First-principles data

1. rhombohedral KO3I (11-20), 6.2 Å film: PBEsol+D3(BJ) electron affinity χ 2.81 eV
2. InAl4P5 (100) in I-4, #82, 17.5 Å film: AM05 electron affinity χ 4.16 eV
3. hexagonal LaH3O3 (0001), 9.5 Å film: HISS electron affinity χ 0.87 eV
4. LiMgN (lithium magnesium nitride) in F-43m, #216, (110)-oriented surface, 3.5 Å film: r2SCAN meta-GGA electron affinity χ 1.97 eV
5. Mo2S2SeTe in Pm, #6, 2D slab, 3 layers: r2SCAN+D3(BJ) (remark: doubtful) electron affinity χ 3.80 eV
6. Ba2AuO2I (11-20) in R-3m, #166, 10.8 Å film: revTPSS electron affinity χ 1.73 eV
7. Sr2OTe (100) in Cmcm, #63, 10.6 Å film: HSE06 hybrid DFT electron affinity χ 1.99 eV
8. Cs2MgCl4 (001) in I4/mmm, #139, 8.4 Å film: MS-PBEl electron affinity χ 0.60 eV
9. Ca4ZnO5 (110) in I4, #79, 10.4 Å film: HSE06 hybrid DFT electron affinity χ 0.98 eV
10. Rb2AgTaS4 (010) in Fddd, #70, 6.8 Å film: r2SCAN meta-GGA electron affinity χ 2.22 eV
11. Cs2PoI6 (111) in Fm-3m, #225, 6.8 Å film: DFT (PBEsol) electron affinity χ 4.03 eV
12. InGa2P3 (100) in C2/m, #12, 11.9 Å film: HSE06 hybrid DFT electron affinity χ 3.93 eV
13. WTiO4 (110) in Pmc21, #26, 7.2 Å film: r2SCAN+rVV10 electron affinity χ 4.44 eV
14. CaThBr6 in Pmma, sheet, 2 layers: r2SCAN+D3(BJ) (remark: doubtful: the cell may not be fully relaxed) electron affinity χ 4.16 eV
15. K3OBr (100) in P4/mbm, #127, 7.3 Å film: mBEEF electron affinity χ 1.11 eV
16. Cs2SnBr4I2 (100) in I4/mmm, #139, 15.9 Å film: DFT (PBEsol) electron affinity χ 5.40 eV
17. LaYO3 in P6/mmm, (10-11) surface, 12.1 Å film: HSE06 hybrid DFT electron affinity χ 1.23 eV
18. Si2GeSn (110) in Fmm2, #42, 13.0 Å film, hydrogen-capped: DFT-LDA electron affinity χ 3.78 eV
19. YMoN3 (100) in Ama2, #40, 11.2 Å film: r2SCAN meta-GGA electron affinity χ 2.93 eV
20. rhombohedral lanthanum cobalt manganite (11-20), 5.5 Å film: r2SCAN meta-GGA electron affinity χ 5.06 eV
21. CsLiPbSe2, thin (001)-oriented layer, about 10 Å thick (on the ordered crystal's own axes), with Rb for the outermost Cs: DFT-LDA electron affinity χ 2.76 eV
22. α-cristobalite silica (101), 8.2 Å film: DFT (PBEsol) electron affinity χ 3.25 eV; vs expt.: SiO2 (phase not stated): electron affinity 0.9 eV
23. Pb5Se4Te (110) in I4/mmm, #139, 12.4 Å film: r2SCAN meta-GGA electron affinity χ 3.38 eV
24. SrAsH (110) in P21/m, #11, 12.6 Å film: HSE06 hybrid DFT electron affinity χ 2.51 eV
25. Gd2S3-type yttrium oxide (001) in Pnma, #62, 12.8 Å film: HSE06 hybrid DFT electron affinity χ 1.25 eV; vs expt.: Y2O3 (Ia-3): electron affinity 1.84 eV
26. BeZnS2, thin (010)-oriented layer, about 12 Å thick ({10-10} on the underlying hexagonal axes), with Se for the outermost S: r2SCAN meta-GGA electron affinity χ 2.73 eV
27. Cu2O (cuprous oxide) in Cmcm, #63, (100)-oriented surface, 5.5 Å film: DFT (PBEsol) electron affinity χ 4.52 eV; vs expt.: Cu2O (cuprite, Pn-3m): electron affinity 3.2 eV
28. Tl4InBr5 (110) in I4/m, #87, 22.0 Å film: r2SCAN+SOC electron affinity χ 3.09 eV
29. YTlSSe (11-20) in P63mc, #186, 10.1 Å film: r2SCAN meta-GGA electron affinity χ 2.45 eV
30. MgSnN2 (magnesium tin nitride) in I-42d, #122, (110)-oriented surface, 3.4 Å film: HSE06 hybrid DFT electron affinity χ 3.78 eV
31. Sn2TeSe6, neutral Te antisite on the Sn site in a sheet, 27-atom cell: HLE17 electron affinity χ 6.16 eV
32. KCd2F5 (100) in Immm, #71, 3.5 Å film: DFT (PBEsol) electron affinity χ 3.31 eV